Simulation summary

Calculations on monoclinic cesium indium telluride CsInTe2 (space group C2/c, No. 15) with DFT (LDA) (remark: it relaxed far from the starting structure) yield a volume of 40 Å³/atom. As measured, it has a volume of 42.56 Å³/atom (293 K, diffraction).

With vdW-DF-cx, we obtain for orthorhombic barium bismuth indium sulfide Ba2BiInS5 (space group Cmc2_1, No. 36) a volume of 27 Å³/atom. As measured, Ba2BiInS5 (Cmc21) has a volume of 27.36 Å³/atom (293 K, diffraction).

With rVV10, we obtain for B2 AlSc (space group Pm-3m, No. 221) a volume of 19 Å³/atom.

With DFT (LDA), we obtain for triclinic NaCaB5O6(OH)6·5H2O (space group P-1, No. 2) a volume of 8 Å³/atom. In the lab, it shows a volume of 8.61 Å³/atom (diffraction).

With vdW-DF3-opt2, we obtain for ilmenite NiTiO3 (space group R-3) a volume of 10 Å³/atom. As measured, NiTiO3 (R-3) has a volume of 10.11 Å³/atom (diffraction).

With BLYP, we obtain for rutile F2Mg (space group P4_2/mnm, No. 136) a volume of 12 Å³/atom. When F2Mg (P42/mnm) is measured, the volume is 10.73 Å³/atom (diffraction).

Calculations on orthorhombic GeP4Rb4Se12 (space group Pca2_1, No. 29) with r2SCANh yield a volume of 32 Å³/atom. Experiment gives GeP4Rb4Se12 (Pca21) a volume of 30.18 Å³/atom (293 K, diffraction).

With vdW-DF3-opt2, we obtain for Ba3Zr2S7 (space group P42/mnm) a volume of 26 Å³/atom. In experiments on Ba3Zr2S7 (P42/mnm), the volume is 26.32 Å³/atom (153 K, diffraction).